Calculated properties

When γ-InSe in R3m is calculated with DD-RSH-CAM, the calculated max. energy gap near EF is 1.371 eV and the calculated energy gap between occupied and unoccupied states is 1.371 eV. As measured, InSe (R3m) has a band gap of 1.35 eV (at an unstated temperature, from exciton peaks in transmission).
We ran LDA on 2H-CuAlO₂ and found that its calculated max. energy gap near EF is 1.912 eV and its calculated energy gap between occupied and unoccupied states is 1.912 eV.
We ran GGA-PBEsol on F replacing O (site 2 of 2) in Ba2 Ca1 O6 Ru1 in I4/m (1 in 18) (remark: not the ground state) and found that its electronic density of states near the Fermi level (within about 0.4 eV) is 0.361 states/eV per atom, its spin polarization around the Fermi energy is 71.43 %, its M_tot per cell is 6.96 Bohr magnetons and its maximum site-projected spin moment is 1.232 Bohr magnetons.
We ran r2SCAN+D3(BJ)+SOC on a nanosheet of Sb1 Sc1 Se1 Te2 in C2/m (2 layers) and found that its electron affinity χ is 4.2 eV.
We ran r²SCAN on a neutral Mg vacancy (site 1 of 3) in Mg3Cd2Zn3O8 in Cm (32-atom cell) and found that its average outward displacement of the defect's nearest neighbors is 0.216 Å and its maximum host-atom displacement is 0.231 Å.
We ran r2SCAN+D3(BJ) on Cu replacing Zn in Ba1 Sn2 Zn1 in C2/c (1 in 8) and found that its ΔE_sub is 0.1 eV.
We ran GGA-PBEsol on the (100) facet of As2 Ga1 In4 Sb3 in Imm2 (4.4 Å film) and found that its calculated minimum direct energy gap is 0.840 eV.
We ran GGA-PBEsol on the (110) facet of Co1 Ga1 Ru1 Ta1 in F-43m (6.4 Å film) and found that its electronic density of states near the Fermi level (within about 0.2 eV) is 0.611 states/eV per atom and its maximum site-projected spin moment is 0.000 Bohr magnetons.
When the (100) surface of TaPd8 in I4/mmm (4.1 Å film) is calculated with HSE06, the work function Φ is 4.4 eV.
When Y replacing Ti in Ti₂AlC MAX phase (1 in 16) is calculated with r²SCAN, the electronic density of states near the Fermi level (within about 0.4 eV) is 0.404 states/eV per atom.
We ran BLYP on the (001) facet of As1 Nb1 Ni1 in Pnma (10.8 Å film) (remark: doubtful: it includes the strain energy of another functional's geometry) and found that its surface energy σ is 1.0 J/m^2.
We ran GGA-PBEsol on Hg substituting for Al (site 1 of 3) in MgLa2Zn3Al4 in C222 (1 in 12) and found that its ΔE_sub is 0.2 eV.
When the (110) facet of Hg1 O2 Rb2 in I4/mmm (5.8 Å film) is calculated with HSE06, the electron affinity χ is 1.1 eV.
When an Au substitutional in rhombohedral Sb (6.25% Au) is calculated with HSE06, the electronic density of states near the Fermi level (within about 0.4 eV) is 0.326 states/eV per atom.
We ran PBEsol+DMFT on the (10-11) facet of hcp Ru in P6₃/mmc (4.1 Å film) and found that its max. long-lived d moment (PM state) is 0.154 Bohr magnetons, its highest instantaneous on-site magnetic moment of the d electrons is 1.627 Bohr magnetons and its quasiparticle mass renormalization is 1.258.
We ran r²SCAN on Al replacing Si in Ba2 Pt1 Si1 in Amm2 (1 in 8) and found that its ΔE_sub is 0.7 eV.
When Se3 Te1 Zn4 in I4mm is calculated with HSE06, the calculated bandgap energy is 2.5 eV.
When MgTiO3 in P-1 is calculated with MACE-MPA-0 (machine-learned potential), the G_Hill is 35.87 GPa, the Young's modulus (Voigt–Reuss–Hill average) is 93.29 GPa, the Poisson's ratio νH in the Hill approximation is 0.300, the longitudinal wave speed cL in a polycrystal is 6.812 km s⁻¹, the polycrystalline transverse sound velocity is 3.639 km s⁻¹ and the θD from the mean sound velocity is 493.7 K. In the lab, MgTiO3 (R-3) shows a Debye temperature of 687 K (from elastic constants, from the density and sound velocities measured by Liebermann). In the lab, MgTiO3 (ilmenite structure, R-3) shows a longitudinal speed of sound of 8.38 km/s (polycrystal) and a transverse speed of sound of 4.49 km/s (polycrystal).
When Sc replacing Hf in Hf1 Si1 W1 in Pnma (1 in 8) is calculated with SevenNet-0 (machine-learned potential), the ΔE_sub is 0.1 eV.
When the (110) facet of Ga2 Ge1 Te1 in I-42d (16.8 Å film) is calculated with r2SCAN+rVV10 (remark: doubtful: it includes the strain energy of another functional's geometry), the surface energy σ is 0.7 J/m^2.
When vanadium replacing Ni in CsCl-type NiAl (1 in 16) is calculated with r²SCAN, the ΔE_sub is 1.9 eV.
We ran r2SCAN+SOC on a neutral In-on-Ir antisite in Ti2Ir2In in P4/mbm (40-atom cell, from the pure elements) and found that its energy of formation is 1.6 eV.
We ran r2SCAN+D3(BJ) on Cu1 In1 S4 Sb1 in Imma and found that its mean atomic volume is 21 Å³/atom.
When Ba3 Ni1 O9 Sb2 in P-3m1 is calculated with r2SCANh, the calculated max. energy gap near EF is 1.863 eV, the calculated energy gap between occupied and unoccupied states is 1.863 eV and the maximum site-projected spin moment is 1.760 Bohr magnetons.